Simulation summary

crystal	symmetry	system	functional	remark	atomic volume [Å³/atom]	expt.
barium lead ruthenium oxide BaPbRu2O6	I-42m, tetragonal	-	SevenNet-l3i5 (machine-learned potential)	-	13.1	-
lithium silver chloride Li4AgCl5	R-3m, rhombohedral	ε_[11-20] = +1%, uniaxial	PET-OMAD-S (machine-learned potential)	-	17.2	-
Sc5InN6	P2/m	+1% uniaxial strain along [010]	PET-OMAD-S (machine-learned potential)	-	11.4	-
Co2FeMg intermetallic	Fm-3m, cubic	-	DFT (PBE)	-	12.3	-
cubic perovskite lead hafnate	-	under an applied pressure of 3 GPa	MACE-MPA-0 (machine-learned potential)	-	14.1	PbHfO3 (Pbam) at ambient pressure: volume = 14.10 Å³/atom (100 K, diffraction)
HgSiBi2	P3m1, trigonal	-	DFT (PBEsol)	-	33.9	-
ordered PdGe0.5Si0.5	P2_1, monoclinic	-	r2SCAN+rVV10	-	15.3	-
magnesium molybdenum nitride Mg4MoN4	P-43m, cubic	-	DFT (PBEsol)	-	12.5	-
Hf2CN	R-3m, rhombohedral	ε_[0001] = -0.75%, uniaxial	SevenNet-l3i5 (machine-learned potential)	-	12.1	-
TaWMo intermetallic	Fmm2, orthorhombic	+1.6% (001) biaxial strain	EAM (force field)	-	16.7	-
ordered Sc0.8In0.2N	R-3m, rhombohedral	-	DFT (r2SCAN)	-	11.7	-
rock-salt tin arsenide	-	-	DFT (LDA)	-	22.7	-
gallium aluminum arsenide GaAl2As3	P3m1, trigonal	ε_[1-100] = +0.8%, uniaxial	DFT (PBEsol)	-	22.9	-
GaVC2	Cm	+4.5% biaxial strain in the (001) plane	PET-OMAD-S (machine-learned potential)	-	12.4	-
KCaCO3F	P-6m2, hexagonal	-2% (0001) biaxial strain	DFT (r2SCAN)	-	13.9	unstrained KCaCO3F (P-6m2): volume = 14.34 Å³/atom (295 K, diffraction)
ordered Cd0.5Zn0.5O	Cm, monoclinic	-	DFT (PBE)	-	14.6	-
titanium palladium germanide TiPdGe	P-62m, hexagonal	-	DFT (PBE)	-	15.9	volume = 15.52 Å³/atom (293 K, diffraction)
lead zinc telluride PbZnTe2	P-4m2, tetragonal	-	MACE-MPA-0 (machine-learned potential)	-	38.4	-
lithium vanadium oxide LiVO2	R-3m, rhombohedral	ε_[0001] = -3%, uniaxial	DFT (r2SCAN)	-	8.2	-
WTaSe3Te	P3m1, trigonal	+2.4% (0001) biaxial strain	rev-vdW-DF2	-	23.3	-
rock-salt vanadium carbide	Fm-3m, cubic	under an applied pressure of 3 GPa	GFN1-xTB (tight binding)	-	8.7	VC (Fm-3m) at ambient pressure: volume = 9.14 Å³/atom (diffraction)
lithium tantalum niobium oxide Li2TaNbO6	R3, rhombohedral	under an applied pressure of 3 GPa	DFT (PBEsol)	-	10.7	-
rubidium niobium fluoride RbNbF3	Pm-3m, cubic	under an applied pressure of 12 GPa	DFT (PBEsol)	-	14.3	-
tantalum molybdenum sulfide TaMo3S8	P-6m2, hexagonal	-	PBE+D3(BJ)	-	17.6	-
ordered CdS0.6Se0.4	R3m, rhombohedral	+1% (0001) biaxial strain	Stillinger-Weber (force field)	-	26.3	-
niobium molybdenum nitride NbMo3N4	P-3m1, trigonal	-	MACE-MPA-0 (machine-learned potential)	-	10.2	-
ScP2S4Br	P4/mmm	-	DFT (PBEsol)	-	23.0	-
nickel oxide	P4/nmm, tetragonal	-	optB88-vdW	-	10.5	NiO (Fm-3m): volume = 9.11 Å³/atom (diffraction)
Ba2SnTiO6	P4/mmm	started as P4/mmm	DFT (PBE)	-	13.7	-
LiFeNO4	Pnma, orthorhombic	-	DFT (PBEsol)	not the ground state	9.0	-
silver copper germanide AgCu2Ge	Pm, monoclinic	ε_[010] = -1.5%, uniaxial	PET-OMAD-S (machine-learned potential)	-	13.9	-
nonacobalt octasulfide	Fm-3m, cubic	+1% (001) biaxial strain	DFT (r2SCAN)	-	13.7	unstrained Co9S8 (Fm-3m): volume = 14.39 Å³/atom (diffraction)